{"compound": "Ta3W5", "space_group": "Im-3m", "method": "GGA-PBEsol", "density of states within about 0.2 eV of the Fermi level [states/eV per atom]": 0.476, "shear modulus (Hill average) [GPa]": 117.1, "Young's modulus (Hill average) [GPa]": 308.4, "elastic constant C11 [GPa]": 465.7, "elastic constant C12 [GPa]": 188.8, "elastic constant C44 [GPa]": 104.7}
{"compound": "SO2Cl2", "space_group": "Fdd2", "system": "at 4 GPa", "method": "DD-r2SCANH", "computed band gap [eV]": 7.41}
{"compound": "ordered GaTe0.75Se0.25", "space_group": "P3m1", "system": "at 6 GPa", "method": "optPBE-vdW", "volume [Å³ per atom]": 26.2}
{"compound": "Sc2Al2GeO8", "space_group": "C2/m", "method": "GGA-PBEsol", "energy of formation [eV per atom]": -2.88}
{"compound": "AlTaO4 (aluminum tantalate)", "space_group": "F-43m", "measured": "AlTaO4 (C2/m): volume 11.73 Å³/atom (diffraction)", "method": "OFR2", "volume [Å³ per atom]": 23.8}
{"compound": "monoclinic aluminum niobate", "space_group": "C2/m", "method": "SevenNet-l3i5 (machine-learned potential)", "volume [Å³ per atom]": 12.2}
{"compound": "TiIrGeSi", "space_group": "P4mm", "method": "r²SCAN", "resistivity times mean free path, ρλ (in the basal plane) [10⁻¹⁶ Ω m²]": 12.40, "resistivity times mean free path, ρλ (along c) [10⁻¹⁶ Ω m²]": 12.04}
{"compound": "A15 Cr3Ge", "method": "SG4", "lowest optical phonon at the zone centre (negative if imaginary) [cm⁻¹]": 161.9}
{"compound": "HfSnSe2Te2", "space_group": "C2/m", "method": "HSE06+D3(BJ)", "energy of formation [eV per atom]": -0.73}
{"compound": "NiCoAl", "space_group": "Cmcm", "method": "PBEsol+SOC", "density of states within about 0.2 eV of the Fermi level [states/eV per atom]": 0.842, "largest spin moment on one atom [μB]": 1.431, "largest orbital moment on one atom, in size [μB]": 0.080}
{"compound": "RaBi2O6", "space_group": "P-31m", "method": "GGA-PBEsol", "elastic constant C13 [GPa]": 42.34, "elastic constant C33 [GPa]": 79.87, "elastic constant C44 [GPa]": 28.45, "Poisson's ratio (Hill average)": 0.321, "longitudinal speed of sound in a polycrystal [km/s]": 3.843, "transverse speed of sound in a polycrystal [km/s]": 1.974}
{"compound": "Pd2InSn", "space_group": "P4/mmm", "method": "GGA-PBEsol", "remark": "without LO-TO splitting", "top optical phonon [cm⁻¹]": 162}